When Pb2TiSnO6 (lead titanium tin oxide) (space group Fm-3m, #225) is calculated with GGA-PBEsol (remark: doubtful), the hole effective mass mh* harmonically averaged over directions is 1.503 m₀.

We ran PET-OMat-S (machine-learned potential) on CHf2N3Zr2 (space group R3m, #160) (uniaxially strained by +1% along [0001]) and found that its cell volume per atom is 12 Å³ per atom.

We ran GGA-PBE on B4CCo10Te (space group I422, #97) (-1% biaxial strain parallel to (001)) and found that its lattice strain Δd/d0 of the (001) planes is 0.966 %.

We ran MACE-MPA-0 (machine-learned potential) on NbCrN2 (niobium chromium nitride) (space group P-6m2, #187) and found that its lowest ω_opt(Γ) (< 0 if imaginary) is 162.3 cm⁻¹.

We ran WC on WMoN (space group Imma) (+4.5% shear strain between [100] and [001]) and found that its electronic DOS in a window of about ±0.2 eV centered on the Fermi energy is 0.505 states/eV per atom.

When BaAg2ZrTe4 (space group Cmm2) is calculated with r²SCAN, the formation energy from the elements is -0.9 eV/atom.

We ran GGA-PBE on CCa2Si3 (space group R32, #155) (uniaxially strained by +2.4% along [1-100]) and found that its mean strain normal to the load axis is -0.747 %.

We ran rev-vdW-DF2 on BiSbTe3 (space group R3m) and found that its lowest ω_opt(Γ) (< 0 if imaginary) is 43.28 cm⁻¹.

When PbSnI4 (lead tin iodide) (space group C2/m, #12) is calculated with rev-vdW-DF2, the D_calc is 5.466 g/cm³, the ⟨dNN⟩ is 3.214 Å, the cell length a is 14.46 Å, the unit cell dimension b is 4.535 Å, the cell parameter along the c axis is 7.853 Å and the β (conventional cell) is 100.4 deg.

We ran LDA on CaMg2Sb2 (calcium magnesium antimonide) (space group P-3m1, #164) (+2.4% biaxial strain parallel to (10-10)) and found that its cell volume per atom is 28 Å³ per atom. As measured, unstrained CaMg2Sb2 (P-3m1) has a volume of 28.51 Å³/atom (diffraction).

We ran GGA-PBE on As2In3Sb (space group Cm, #8) and found that its formation energy from the elements is -0.2 eV/atom.

When ZrPtSi (zirconium platinum silicide) (space group Pnma, #62) (-1.5% biaxial strain parallel to (001)) is calculated with MACE-MPA-0 (machine-learned potential), the cell volume per atom is 16 Å³ per atom. In experiments on unstrained ZrPtSi (Pnma), the volume is 16.17 Å³/atom (295 K, diffraction).

We ran PBE+U on Rb3PdCoO4 (rubidium palladium cobalt oxide) (space group Cmcm, #63) and found that its cell length a is 6.356 Å, its unit cell dimension b is 9.861 Å and its cell parameter along the c axis is 11.13 Å.

We ran vdW-DF-C09 on BaAl2TiO6 (barium aluminum titanium oxide) (space group P4/mmm, #123) and found that its cell volume per atom is 10 Å³ per atom.

When Ca3LaTa3O12 (calcium lanthanum tantalum oxide) (space group R3m, #160) is calculated with AM05, the hole effective mass mh* harmonically averaged over directions is 1.330 m₀.

When rutile tungsten dioxide (+2.4% biaxial strain parallel to (001)) is calculated with GGA-PBEsol (remark: doubtful), the electronic DOS in a window of about ±0.2 eV centered on the Fermi energy is 0.230 states/eV per atom.

When SSe2Sn6Te3 (space group C2, #5) is calculated with GGA-PBE, the cell volume per atom is 30 Å³ per atom.

When the K-Mn-Pt compound K4Mn2Pt7 (space group C2/m, #12) is calculated with GGA-PBE, the cell volume per atom is 22 Å³ per atom.

We ran SevenNet-0 (machine-learned potential) on ScCuCo2S4 (scandium copper cobalt sulfide) (space group P4/mmm, #123) (remark: doubtful: it relaxed to a cell whose proportions differ from the given one's by over 8%) and found that its cell volume per atom is 16 Å³ per atom.

We ran GGA-PBEsol on AlGa3P3Sb (space group P3m1, #156) (in the Ga3AlAs3Sb lattice) and found that its compression modulus is 46 GPa.

We ran MACE-MPA-0 (machine-learned potential) on In6AlAs7 (indium aluminum arsenide) (space group Cm, #8) (uniaxially strained by +0.8% along [100]) and found that its cell volume per atom is 29 Å³ per atom.

We ran GGA-PBEsol on BaSrTi2O6 (space group Amm2) and found that its calculated band gap Eg is 2.1 eV. Measurements on BaSrTi2O6 (alloy, Pm-3m) find a band gap of 3.46 eV (film, optical absorption edge).

When Br3Cs2I3Sn2 (space group Cmmm, #65) (uniaxially strained by -1.5% along [100]) is calculated with GGA-PBEsol, the longest Cs–neighbour distance in the first coordination sphere is 4.896 Å and the mean strain normal to the load axis is 0.180 %.

When ordered Hf0.125Ti0.875Si (space group Pm, #6) (uniaxially strained by -0.5% along [010]) is calculated with r²SCAN, the electronic DOS in a window of about ±0.4 eV centered on the Fermi energy is 0.362 states/eV per atom, the strain energy is 0.309 meV/atom and the uniaxial tensile stress (negative in compression) is -1.116 GPa.

We ran LDA on ZrSiC2 (space group P-6m2) and found that its cell volume per atom is 15 Å³ per atom.

When FeCoB2 (iron cobalt boride) (space group Pmn21, #31) (uniaxially strained by -3% along [010]) is calculated with CHGNet 0.3.0 (machine-learned potential), the strain energy is 3.005 meV/atom and the uniaxial tensile stress (negative in compression) is -3.985 GPa.

When iridium monosilicide (IrSi) (space group Pm-3m, #221) is calculated with GGA-PBEsol, the cell volume per atom is 13 Å³ per atom. Experimentally, IrSi (Pnma) has a volume of 13.99 Å³/atom (diffraction).

When t-zirconium dioxide (uniaxially strained by +2% along [110]) is calculated with GGA-PBEsol, the static relative permittivity is 65. Experimentally, unstrained ZrO2 (tetragonal, P42/nmc) has a static permittivity of 26 (ceramic, 298 K, at 100 kHz).

When Pb3ZnTaP4 (lead zinc tantalum phosphide) (space group P-43m, #215) (at 8 gigapascals) is calculated with GGA-PBE, the cell volume per atom is 25 Å³ per atom.

We ran GGA-PBEsol on gallium(III) nitride (GaN) (space group P-6m2, #187) and found that its cell volume per atom is 10 Å³ per atom. When GaN (P63mc) is measured, the volume is 11.52 Å³/atom (diffraction).

When a sheet of MoTe2 is calculated with PBE0@PBE, the calculated minimum vertical band gap is 2.317 eV.

When AuIn2Sn2Sb (gold indium tin antimonide) (space group R3m, #160) (+1.2% biaxial strain parallel to (0001)) is calculated with PET-MAD-S 1.6 (machine-learned potential), the cell volume per atom is 28 Å³ per atom.